PBEsol run on iron tetraboride [Pnnm, no. 58], at 7.5 GPa finished: volume = 6.9 A^3/atom; vs measured: FeB4 (Pnnm) at ambient pressure: volume = 7.28 Å³/atom (diffraction)
PBE+D3(BJ) run on α-SnO [P4/nmm], -3% biaxial strain in the (001) plane (remark: without LO-TO splitting) finished: highest optical phonon frequency at Γ = 504 cm⁻¹
MACE-MPA-0 (machine-learned potential) run on ZrSiTe [P4/nmm] finished: elastic stiffness constant C44 = 3.33 GPa, Voigt-Reuss-Hill Poisson ratio ν_VRH = 0.293, longitudinal sound speed in the polycrystalline material = 3.356 km s⁻¹, aggregate shear-wave velocity VS = 1.814 km s⁻¹, θD from the mean sound velocity = 209.5 K
r2SCAN run on TaNbP2 [Imm2, no. 44], +4.5% uniaxial strain along [010] finished: a-axis lattice constant = 3.273 Å, cell length b = 3.486 Å, c-axis length = 11.29 Å, calculated density = 8.656 g/cc, mean NN distance = 2.540 Å, minimum first-shell coordination distance d_min of P = 2.521 Å